[r2SCAN meta-GGA] orthorhombic In3MgSc4 (Pmma), (010) surface: E_surf = 1.25 J/m^2
[r2SCAN meta-GGA] hexagonal Au4PdSr (P-6m2): calculated density = 13.13 g/cc, energy above the lowest-energy combination of other phases = -19 meV atom⁻¹, E_coh per atom = 3.77 eV per atom, D(EF) = 0.27 per eV per atom
[G0W0 with the Bethe-Salpeter equation (from r2SCAN)] Ruddlesden-Popper Sr2TiO4 (I4/mmm) (remark: estimated for the indirect exciton, with the direct one at 3.90 eV): calculated G0W0+BSE optical gap = 3.61 eV; vs experiment: band gap = 3.52 eV (powder, 295 K, diffuse reflectance)
[r2SCAN meta-GGA] Sc2Ni2Sn (P4/mbm): magnetic moment = 0.00 μB per atom
[r2SCAN meta-GGA] D03 WTa3: intermediate-to-maximum principal plasma frequency ratio = 1, solar absorptance of a flat surface = 34 %, T_vis (daylight, 200 nm thick film) = 0.00 %, plasmonic quality factor −ε1/ε2 at 555 nm = 0.00, reflectance at 555 nm = 45 %, ΔR between polarizations at 555 nm = 0 points
[r2SCAN meta-GGA] tetragonal CoFe2B2 (P4/mbm): average C_abs/V of a small sphere in water (λ = 700–1350 nm) = 5.5 μm² per μm³, average C_abs/V of a small sphere in water (λ = 400–700 nm) = 14.2 μm² per μm³
[r2SCAN meta-GGA] AcHg2 (P6/mmm): calculated density = 11.92 g/cc, energy above the lowest-energy combination of other phases = -43 meV atom⁻¹, E_coh per atom = 2.06 eV per atom, D(EF) = 0.70 per eV per atom
[G0W0 from r2SCAN] orthorhombic Y3As2Se (Immm): G0W0 electron lifetime at 2 eV = 6.3 fs, electron IMFP at 2 eV (G0W0) = 3.9 nm, electron IMFP at 5 eV (G0W0) = 1.0 nm, G0W0 hole lifetime at 2 eV = 17.7 fs, inelastic scattering length of holes at 2 eV in the G0W0 approximation = 7.0 nm
[G0W0 from HSE06] rhombohedral SnMn2MgO6 (R3), start: HSE06: G0W0 quasiparticle band gap with an HSE06 starting point = 1.53 eV, smallest same-spin direct gap from G0W0 on top of HSE06 = 1.65 eV, CBM spin splitting ΔE_CBM (G₀W₀/HSE06) = 1.10 eV, VBM spin splitting (G0W0, HSE06 starting point) = 2.81 eV
[phonons at Γ and the response to a field (r2SCAN+rVV10)] orthorhombic GaMg2AgS4 (Pmn2_1), temperature: 600, bands: hse06, carriers: holes, doping: 19: low-frequency dielectric constant used as input to AMSET = 7.2, effective phonon energy for polar optical scattering = 46 meV
[r2SCAN+rVV10] HgBiAs (P3m1): bandwidth of hyperbolic dispersion = 0.00 eV, chroma √(a*² + b*²) = 1, L* colour parameter = 87, CIELAB a* = 1, color coordinate b* = 1, smallest principal plasma frequency ħω_p = 4.44 eV
[r2SCAN meta-GGA] orthorhombic HgAgTeF (Pmma): calculated density = 7.80 g/cc, energy above the lowest-energy combination of other phases = 95 meV atom⁻¹, E_coh per atom = 2.30 eV per atom
[Eliashberg theory (on r2SCAN's linear response, with PBEsol's spin-orbit correction)] trigonal Hf2ScN3 (P-3m1): r2SCAN electronic specific heat coefficient γ, including any spin-orbit correction = 5.63 mJ/(mol K²), anisotropic Eliashberg Tc (r2SCAN, with any spin-orbit correction) = 4.9 K, total EPC strength = 0.589, isotropic Eliashberg Tc (r2SCAN, SOC-corrected where applicable) = 4.4 K, r2SCAN pairing gap variation over the Fermi surface, with spin-orbit correction if any = 55 %, clean-limit λL (r2SCAN, SOC-corrected where applicable) = 35 nm
[r2SCAN meta-GGA] tetragonal ZnLi6O4 (P4_2/nmc): formation energy per atom = -1.94 eV per atom
[r2SCAN meta-GGA] zinc-blende MgTe, temperature: 300: LTC in the direction of easiest heat flow at 300 K from the phonon Boltzmann equation at the r2SCAN level = 18.16 W/mK, Tr(κL)/3 of the isotopically pure material at 300 K (BTE, r2SCAN functional) = 19.26 W/mK, four-phonon contribution to the total scattering rate of heat-carrying phonons at 300 K (BTE, r2SCAN) = 18.6 %, r2SCAN BTE mean free path Λ50 at 50% thermal conductivity accumulation at 300 K = 125.0 nm, lattice contribution to the thermal conductivity along a at 300 K (Boltzmann transport, r2SCAN functional) = 18.16 W/mK, lattice contribution to the thermal conductivity along b at 300 K (Boltzmann transport, r2SCAN meta-GGA) = 18.16 W/mK
[r2SCAN meta-GGA] cubic GaNiLi2 (F-43m): incompressibility = 73 GPa
[r2SCAN meta-GGA] Ca2ZnGe2O7 (P-421m): atomic volume = 13.6 Å³ per atom; vs experiment: volume = 13.66 Å³/atom (diffraction)
[r2SCAN meta-GGA] hexagonal Pt2B (P6_3/mmc): calculated density = 17.36 g/cc, energy above the lowest-energy combination of other phases = 91 meV atom⁻¹, E_coh per atom = 6.04 eV per atom, D(EF) = 0.60 per eV per atom
[Meep, on r2SCAN with the gap of HSE06] rhombohedral BaPbB2O6 (R-3): polarization contrast ratio of the wire grid at a wavelength of 193 nm = 11.1 dB, wire grid polariser transmission at 193 nm = 44 %
[r2SCAN meta-GGA] trigonal CrSrTeO6 (P312): calculated density = 4.93 g/cc, energy above the lowest-energy combination of other phases = 13 meV atom⁻¹, E_coh per atom = 4.79 eV per atom
[HSE06 hybrid DFT] scheelite WSrO4: calculated Eg^dir = 6.05 eV
[r2SCAN meta-GGA] trigonal V2Sc4O9 (P-3c1): formation energy per atom = -3.40 eV per atom
[r2SCAN+rVV10] Zr2Se3S (Pm): formation energy per atom = -1.62 eV per atom
[Boltzmann equation in the hybrid HSE06] Ca3SbN (Pm-3m): relative weight of the Wigner coherence term in κ_lat at 300 K (BTE with the HSE06 hybrid functional) = 4.67 %, ratio of largest to smallest principal lattice thermal conductivity at 300 K from the phonon Boltzmann equation at the HSE06 level = 1.00, phonon thermal conductivity κph in the direction where it is lowest, from the Boltzmann equation with HSE06 at 300 K = 6.85 W/mK, mean relative phonon linewidth at 300 K (BTE, HSE06) = 1.66 %, average lattice thermal conductivity at 300 K from the Boltzmann transport equation (HSE06) = 6.85 W/mK, isotropically averaged κph for 50 nm grains at 300 K at the HSE06 level = 4.4 W/mK